LDA predicts that LiAuTaCl6 (space group R3, #146) ([1-100] axis strained uniaxially by -1%) (remark: doubtful: the average over energy may be far from the value at the Fermi level itself, and can even change the other way) has a density of electronic states g(E) within roughly 0.2 eV on either side of the Fermi level of 0.606 states/eV per atom.
r2SCAN gives ordered GaP0.2Sb0.8 (space group P4/mmm, #123) (remark: doubtful) a density of electronic states g(E) within roughly 0.2 eV on either side of the Fermi level of 0.447 states/eV per atom.
PBE predicts that rock salt lanthanum arsenide ((110) plane strained biaxially by -1.5%) (remark: doubtful) has a density of electronic states g(E) within roughly 0.2 eV on either side of the Fermi level of 0.099 states/eV per atom.
WC predicts that body-centered cubic sodium has a density of electronic states g(E) within roughly 0.2 eV on either side of the Fermi level of 0.459 states/eV per atom and an avg. Fermi velocity vF of 10.68 10⁵ m/s.
PBEsol predicts that VFeCoGe (space group F-43m, #216) has a density of electronic states g(E) within roughly 0.2 eV on either side of the Fermi level of 0.532 states/eV per atom, an avg. Fermi velocity vF of 1.872 10⁵ m/s, a spin polarization near the Fermi level of 77.71 % and a maximum site-projected spin moment of 1.101 μ_B.
optB86b-vdW gives AgGaSeTe (space group P4mm, #99) (remark: doubtful) a density of electronic states g(E) within roughly 0.2 eV on either side of the Fermi level of 0.545 states/eV per atom.
r2SCAN gives ordered Zr0.75Ti0.25Si (space group Pm, #6) a density of electronic states g(E) within roughly 0.2 eV on either side of the Fermi level of 0.256 states/eV per atom.
PBEsol predicts that Co2PtNi2 (space group R3m, #160) ((0001) plane strained biaxially by -1.2%) has a density of electronic states g(E) within roughly 0.2 eV on either side of the Fermi level of 1.147 states/eV per atom, a spin polarization near the Fermi level of -72.06 %, a maximum site-projected spin moment of 1.743 μ_B and a direction-averaged in-plane stress σip (positive for tension) of -6.921 GPa.
PBEsol gives MoAg (space group Pmma, #51) a density of electronic states g(E) within roughly 0.2 eV on either side of the Fermi level of 0.823 states/eV per atom, an avg. Fermi velocity vF of 3.870 10⁵ m/s, an intraband plasma frequency ωp (isotropic average) of 5.342 eV and a ρ × λ (directional average) of 8.327 10⁻¹⁶ Ω m².
PBE+rVV10L gives Pt2HgCoO4 (space group P2/m, #10) (remark: doubtful) a density of electronic states g(E) within roughly 0.2 eV on either side of the Fermi level of 0.599 states/eV per atom.
r2SCAN gives Nb3Sn (space group Pm-3m) (-0.5% biaxial strain in the (111) plane) a density of electronic states g(E) within roughly 0.2 eV on either side of the Fermi level of 0.942 states/eV per atom, a strain energy per atom of 1.043 meV atom⁻¹ and a direction-averaged in-plane stress σip (positive for tension) of -1.516 GPa.
vdW-DF-C09 predicts that CdI2-type platinum diselenide ((0001) plane strained biaxially by +2.4%) has a density of electronic states g(E) within roughly 0.2 eV on either side of the Fermi level of 0.260 states/eV per atom, a strain energy per atom of 11.72 meV atom⁻¹ and a direction-averaged in-plane stress σip (positive for tension) of 3.726 GPa.
RPBE gives Al2NP (space group P4/mmm, #123) a density of electronic states g(E) within roughly 0.2 eV on either side of the Fermi level of 0.136 states/eV per atom.
BLYP predicts that Co3Pd (space group C2/m, #12) (same cell size and shape as Co3Cu) has a density of electronic states g(E) within roughly 0.2 eV on either side of the Fermi level of 1.004 states/eV per atom, an avg. Fermi velocity vF of 3.009 10⁵ m/s, a spin polarization near the Fermi level of -74.05 % and a maximum site-projected spin moment of 1.710 μ_B.
PBEsol gives ordered Ta0.5Nb0.5Co3 (space group P-6m2, #187) a density of electronic states g(E) within roughly 0.2 eV on either side of the Fermi level of 0.953 states/eV per atom.
PBEsol gives lithium nickel oxide (LiNiO2) (space group R-3m, #166) (pressurized to 10 GPa) a density of electronic states g(E) within roughly 0.2 eV on either side of the Fermi level of 0.604 states/eV per atom, an avg. Fermi velocity vF of 1.685 10⁵ m/s, a spin polarization near the Fermi level of 99.91 % and a maximum site-projected spin moment of 0.730 μ_B.
optB88-vdW gives TaW3 (space group Ama2, #40) a density of electronic states g(E) within roughly 0.2 eV on either side of the Fermi level of 0.652 states/eV per atom.
PBEsol gives WMo2 (space group P-3m1, #164) ([0001] axis strained uniaxially by -1.2%) a density of electronic states g(E) within roughly 0.2 eV on either side of the Fermi level of 0.557 states/eV per atom, an avg. Fermi velocity vF of 7.589 10⁵ m/s, a strain energy per atom of 2.163 meV atom⁻¹ and a stress along the uniaxial loading direction (positive for tension) of -3.840 GPa.
Experiment gives Co (cubic close-packed (fcc), nanocrystalline, Fm-3m) an ordered moment of 1.8 μB (film, 21.6 nm, for Co, 300 K, SQUID magnetometry). LDA gives cobalt (Co) (space group Fm-3m, #225) ([111] axis strained uniaxially by +1%) a density of electronic states g(E) within roughly 0.2 eV on either side of the Fermi level of 1.280 states/eV per atom, an avg. Fermi velocity vF of 3.430 10⁵ m/s, a spin polarization near the Fermi level of -50.82 %, a maximum site-projected spin moment of 1.494 μ_B, a strain energy per atom of 1.516 meV atom⁻¹ and a stress along the uniaxial loading direction (positive for tension) of 4.647 GPa.
r2SCAN predicts that Au2InScF6 (space group Fm-3m) has a density of electronic states g(E) within roughly 0.2 eV on either side of the Fermi level of 0.345 states/eV per atom.
LDA predicts that HfMo (space group P-6m2, #187) (same cell size and shape as HfV) has a density of electronic states g(E) within roughly 0.2 eV on either side of the Fermi level of 1.277 states/eV per atom and an avg. Fermi velocity vF of 3.355 10⁵ m/s.
PBEsol predicts that ordered Sn0.5Ge0.5 (space group P-6m2, #187) ((11-20) plane strained biaxially by +1%) has a density of electronic states g(E) within roughly 0.2 eV on either side of the Fermi level of 0.058 states/eV per atom, a strain energy per atom of 1.810 meV atom⁻¹ and a direction-averaged in-plane stress σip (positive for tension) of 1.100 GPa.
LAK gives CsHfBr3 (space group P63/mmc) a density of electronic states g(E) within roughly 0.2 eV on either side of the Fermi level of 0.515 states/eV per atom.
LDA gives Ba3Al2Si2 (space group Immm, #71) ((001) plane strained biaxially by -1%) a density of electronic states g(E) within roughly 0.2 eV on either side of the Fermi level of 0.500 states/eV per atom.